PdGeBi(100) surface (C2/m, monoclinic), 8.8 Å film / PBEsol / work function: 4.3 eV
LaAgInGa (F-43m), (110) surface, 10.0 Å film / HSE12+SOC (remark: doubtful) / work function: 3.6 eV
Mg5AgIn4(110) surface (P4/mmm, tetragonal), 6.9 Å film / r²SCAN+SOC / work function: 4.0 eV
ZrMo4 (I4/m), (100) surface, 10.7 Å film / PBEsol / work function: 4.3 eV
LaIr2Al2, (100)-oriented slab, about 8 Å thick (on the ordered crystal's own axes), with Cd for the outermost Al / PBEsol / work function: 4.1 eV
BaSbAs (P3m1), (11-20) surface, 9.6 Å film / r²SCAN+SOC / work function: 3.5 eV
Mg2Au3Bi(110) surface (P4/mmm, tetragonal), 4.7 Å film / r2SCAN (remark: doubtful) / work function: 3.9 eV
AgGa2AsSe2 (I-4m2), (100) surface, 10.0 Å film / r2SCAN / work function: 4.5 eV
Ti5Pd3(110) surface (P4/mmm, tetragonal), 8.2 Å film / N12 / work function: 3.7 eV
SrMgPd(100) surface (Pnma, orthorhombic), 15.0 Å film / optB88-vdW / work function: 3.8 eV
Ti2NiAs (P21/m), (010) surface, 3.6 Å film / LDA / work function: 3.9 eV
MnFe5Co2 (Cmm2), (010) surface, 5.9 Å film / PBEsol (remark: doubtful: the cells may be in different spin or electronic states, so their differences needn't come from the stated change) / work function: 5.0 eV
CuIn2AsS2(100) surface (I-4m2, tetragonal), 10.2 Å film / r2SCAN / work function: 4.5 eV
tetragonal molybdenum dioxide(101) surface, 7.8 Å film / HSE06 (remark: doubtful: this k-mesh is coarse for a metal) / work function: 4.8 eV; vs experimental value: MoO2 (monoclinic distorted rutile, P21/c): work function 5.15 eV (VLEED)
Ba3Rh(100) surface (Cmcm, orthorhombic), 10.6 Å film / HSE06 / work function: 2.3 eV
ZrVSb, (100)-oriented slab, about 8 Å thick (on the ordered crystal's own axes), with As for the outermost Sb / r2SCAN (remark: doubtful: the cells may be in different spin or electronic states, so their differences needn't come from the stated change) / work function: 3.8 eV
chromium diphosphide(100) surface (C2/m, monoclinic), 3.5 Å film / r²SCAN+rVV10 / work function: 4.8 eV
CaCuP2, (100)-oriented slab, about 10 Å thick (on the ordered crystal's own axes), with Y for the outermost Ca / PBEsol / work function: 4.3 eV
tungsten diselenide, Ta(W) center in a sheet, 1 in 12 / HSE06 / work function: 5.3 eV
La6RhCo (R-3), (10-10) surface, 9.7 Å film / PBEsol / work function: 2.8 eV
B20 NiSi (P213), (001) surface, 8.9 Å film / optPBE-vdW / work function: 4.9 eV; vs experimental value: NiSi (Pnma): work function 4.84 eV
CsCo2P2 (I4/mmm), (100) surface, 5.5 Å film / HSE06 / work function: 3.4 eV
SrCu2As2, (100)-oriented slab, about 11 Å thick (on the ordered crystal's own axes), with Ni for the outermost Cu / HSE06 / work function: 4.1 eV
FeCo6Ga3(010) surface (P21/m, monoclinic), 4.0 Å film / HSE06 / work function: 4.4 eV